ordered MgSe0.75Te0.25 [Cm], neutral vacant Mg site (site 1 of 4), 32 atoms/cell / DFT-PBEsol (remark: doubtful: the moment doesn't fit the electron count, so bands are partly filled on this k-mesh) / net spin magnetization integrated over the cell: 1.495 μB / largest single-site spin moment (m_max): 0.262 μB
rhombohedral graphite (C) [R-3m], sheet, 4 layers / DFT (LDA) (remark: doubtful) / work function φ: 4.52 eV [lab value: C (graphene monolayer, P63/mmc): work function 4.65 eV (monolayer, ultraviolet photoemission spectroscopy)]
HgCuBa2S4 [P4/mmm], neutral vacant Hg site, relative to the pure elements, supercell of 32 atoms / DFT-PBE (remark: doubtful: it includes the strain energy of another functional's geometry) / defect formation enthalpy ΔH_f: 1.22 eV
Al2B4PN5 [C222] / DFT-r2SCAN / computed band gap: 2.51 eV
CoFe3 [Cmmm], (010) face, 6.0 Å thin film / DFT-PBE / work function φ: 4.81 eV
CsCl-type RhFe, (110) face, 8.5 Å thin film / optB88-vdW / work function φ: 4.78 eV
BiSbS3 [R3m], atomically thin sheet, 1-layer slab / DFT (LDA) (remark: doubtful) / CBM depth below vacuum: 5.63 eV
Al2In3As2Sb3 [Imm2], neutral Sb on the In site (site 2 of 3), relative to the pure elements, supercell of 30 atoms / DFT-PBE / defect formation enthalpy ΔH_f: 1.41 eV
Hf3TiN4 [Pmm2] / DFT (LDA) / mean density of states in a window of roughly ±0.4 eV centred on E_F: 0.285 states/eV per atom
ZrHfCN [Pmn2_1], (100) face, 9.7 Å thin film / DFT-PBEsol / mean density of states in a window of roughly ±0.2 eV centred on E_F: 0.460 states/eV per atom
Ti2HfGeO8 [P2/m], N at the O position (next to 1 Ge and 2 Ti), substituted fraction x = 1/16 / DFT-PBEsol (remark: doubtful) / computed largest energy gap near the Fermi level: 0.460 eV
GaRu3 [P6_3/mmc], (0001) face, 8.6 Å thin film / DFT-PBEsol / mean distance to the closest neighbouring atom: 2.595 angstrom / distance between the top and bottom atomic planes of the slab: 6.864 angstrom / closest atom–atom distance: 2.565 angstrom
Mo2Te3S [Cm] / rev-vdW-DF2 / avg. interlayer spacing: 6.945 angstrom
rutile GeO2, F at the O position, doped with 25% fluorine and biaxially strained by -1.6% in the (001) plane / DFT-PBEsol / unit-cell edge length a: 4.359 angstrom / lattice constant c: 3.223 angstrom / doped-site bond distance d_avg, averaged over the 3 nearest neighbours: 2.060 angstrom / lattice volume change on a per-atom basis: 10.54 %
Ti2ZrHfO8 [I-4] / GLLB-SC / m_e*: 6.24 m_e
WTiGe2Si2 [F222] / DFT-PBEsol / mean density of states in a window of roughly ±0.2 eV centred on E_F: 0.397 states/eV per atom / VRH shear modulus G: 104.1 GPa / isotropic Young's modulus in the Voigt–Reuss–Hill (VRH) scheme: 259.1 GPa
FeCu [P4/mmm], (110) surface, 3.5 Å film / LDA (VWN) (remark: doubtful: it includes the strain energy of another functional's geometry) / specific surface energy: 2.39 J/m2
TaTi3Si8 [Cm], Hf at the Ti position (site 1 of 2), substituted fraction x = 1/6 / PET-MAD-S 1.6 (machine-learned potential) / energy of substitution: 0.13 eV
Zn2MgO3 [P1], neutral vacant O site (site 2 of 6), 24 atoms/cell / DFT-PBE / average outward displacement of the defect's nearest neighbors: -0.032 angstrom / maximum displacement of a host atom from its unrelaxed position: 0.762 angstrom
ordered Ge0.75Si0.25 [P3m1], Sb at the Si position, substituted fraction x = 1/9 / DFT-PBE / unit-cell edge length a: 4.047 angstrom / lattice constant c: 6.646 angstrom / doped-site bond distance d_avg, averaged over the 4 nearest neighbours: 2.678 angstrom / lattice volume change on a per-atom basis: 2.578 %
ordered Si2.5Ge1.5C [I-4m2] / PET-OMAD-S (machine-learned potential) / lowest zone-center optical phonon frequency (negative if imaginary): 77.44 cm^-1
RuHf, thin (110)-oriented layer, thickness ≈ 9 Å, Al substituted for the outermost Hf / PBE+SOC / computed band gap: 0.00 eV
WMoTe4 [Pmn21] / PBE+D3(BJ) / unit-cell edge length a: 3.484 angstrom / lattice parameter b: 6.295 angstrom / lattice constant c: 13.39 angstrom / mass density: 8.933 g/cm^3 / mean distance to the closest neighbouring atom: 2.737 angstrom / avg. interlayer spacing: 6.697 angstrom
CsCl-type RuSi [Pm-3m] / DFT-PBEsol (remark: doubtful) / mean density of states in a window of roughly ±0.4 eV centred on E_F: 0.147 states/eV per atom